{"compound": "Sr2Ca2MgCdP4", "space_group": "Cm", "system": "+2% uniaxial strain along [100]", "method": "MACE-MPA-0+D3(BJ) (machine-learned potential)", "volume [Å³ per atom]": 23.9}
{"compound": "Ba2SrCdTe4", "space_group": "Imma", "system": "Imma order with 46% unlike pairs", "method": "hybrid DFT (HSE06)", "energy of formation [eV per atom]": -1.54}
{"compound": "stishovite (SiO2)", "space_group": "P4_2/mnm", "method": "BKS (force field)", "energy relative to the C2/m structure [meV/atom]": -76.20}
{"compound": "BeOsSi", "space_group": "I4mm", "method": "DFT (r2SCAN)", "energy of formation [eV per atom]": -0.52}
{"compound": "C54 TiGe2", "space_group": "Fddd", "system": "+1.5% uniaxial strain along [010]", "method": "PET-MAD-S 1.6 (machine-learned potential)", "volume [Å³ per atom]": 16.1, "expt.": "unstrained TiGe2 (Fddd): volume = 15.97 Å³/atom (diffraction)"}
{"compound": "InSiGe2C3N", "space_group": "Pm", "method": "r2SCAN+D3(BJ)-ATM", "energy of formation [eV per atom]": 0.10}
{"compound": "4H-SnS2", "system": "+2% strain along the [11-20] axis, no transverse cell relaxation", "method": "DFT (LDA)", "onset of strong absorption (10 per μm) [eV]": 2.361, "reflectance at 589 nm [%]": 29.66, "refractive index at 589 nm": 3.348, "extinction coefficient at 589 nm": 0.365, "refractive index at 193 nm": 2.275, "extinction coefficient at 193 nm": 2.565, "expt.": "unstrained SnS2 (P-3m1): refractive index = 2.16 (at 589 nm, least principal value)"}
{"compound": "Be2AsN3", "space_group": "Cmc2_1", "system": "lattice parameters set to Be2PN3 values", "method": "HSE06+BSE", "refractive index at 589 nm with excitons": 2.214}
{"compound": "ordered ZrAuAl0.25Ga0.75", "space_group": "P-43m", "system": "ε_[001] = +2%, uniaxial", "method": "PET-OMat-S (machine-learned potential)", "volume [Å³ per atom]": 21.0}
{"compound": "Li2BaSiO4", "space_group": "I-42m", "method": "rigid-ion Morse (force field)", "volume [Å³ per atom]": 12.4, "expt.": "Li2BaSiO4 (P63cm): volume = 12.55 Å³/atom (298 K, diffraction)"}
{"compound": "TiSn3SSe7", "space_group": "Pm", "system": "ε_biax = -2.4% in the (001) plane", "method": "DFT (LDA)", "reflectance at 589 nm [%]": 33.95, "refractive index at 589 nm": 3.421, "extinction coefficient at 589 nm": 1.083, "refractive index at 193 nm": 1.317, "extinction coefficient at 193 nm": 2.505}
{"compound": "ordered Cd0.8Hg0.2O", "space_group": "I4/m", "method": "DFT (r2SCAN)", "energy of formation [eV per atom]": -1.06}